Calculated properties

* InGa₅Se₂S₄ in No. 8, Br-on-Se substitution (site 2 of 2), 1 in every 6 substituted: r2SCAN+D3(BJ) unit-cell parameter a 15.96 Å, lattice parameter b 3.702 Å, c 11.59 Å, average distance from the dopant site to its 3 nearest neighbors 2.634 Å, relative variation of the volume per atom 0.254 %
* ordered Zr₀.₅Ti₀.₅TaSi₄ in No. 25, Mn-on-Ti substitution, 1 in every 4 substituted: r2SCAN mean density of states in a window of roughly ±0.4 eV centred on EF 0.351 states/eV per atom, DOS spin polarization near EF -3.19 %, total spin magnetic moment of the cell 3.681 μ_B, largest single-site spin moment (m_max) 3.239 μ_B
* Sr₆GeN₂(010) slab in No. 12, 5.3-Å-thick slab: PBEsol specific surface energy 0.4 J m⁻²
* CuC₄NH₃I in No. 2: DD-r2SCANH calculated maximum gap around the Fermi energy 2.347 eV, calculated E_LUMO − E_HOMO 2.347 eV [expt.: optical gap 2.28 eV (powder, diffuse reflectance)]
* FeAl6 in Cmcm, Na substituting for Al (site 2 of 3), 1 in 24: MS-B86bl (remark: doubtful: it includes the strain energy of another functional's geometry) substitution energy E_sub 1.6 eV
* VTiCN in R3m, neutral C interstitial, 32-atom cell: vdW-DF3-opt1 mean density of states in a window of roughly ±0.4 eV centred on EF 0.439 states/eV per atom
* BaRu₂O₈(110) slab in No. 12, 9.4-Å-thick slab: HSE06 (remark: doubtful: it includes the strain energy of another functional's geometry) specific surface energy 0.0 J m⁻²
* MgP₂ in No. 33, neutral P vacancy (site 2 of 2), Mg-rich environment, 48 atoms per supercell: MACE-MPA-0 (machine-learned potential) formation energy E_f 1.0 eV
* InBiTe2 in R-3m: PET-OMat-S (machine-learned potential) heat of formation -0.3 eV/atom
* ScCoZn in No. 157, neutral H in an interstitial position, supercell of 27 atoms: optPBE-vdW mean density of states in a window of roughly ±0.4 eV centred on EF 0.733 states/eV per atom
* ZrNiGe in P4/nmm, As substituting for Ge, 1 in 8: HSE06 substitution energy E_sub -0.8 eV
* Pb3Ti2SnO9 in Pmm2, neutral Ti vacancy, 30-atom cell, from the pure elements: r2SCAN formation energy E_f 14.1 eV
* Ti₂W₇ in No. 164, vanadium-on-W substitution (next to 4 Ti and 10 W), 1 in every 28 substituted: rev-vdW-DF2 (remark: doubtful: it includes the strain energy of another functional's geometry) substitution energy E_sub 0.3 eV
* Co₂AlSi₂ in No. 164, As-on-Al substitution, 1 in every 6 substituted: HSE06 mean density of states in a window of roughly ±0.4 eV centred on EF 0.181 states/eV per atom
* LaTlI in No. 164, ultrathin sheet, 2 monolayers: LDA E_vac − E_VBM 4.2 eV
* Ca2Mg2Cu, (11-20) film, about 8 Å thick (on the ordered crystal's own axes): r2SCAN vacuum work function 3.4 eV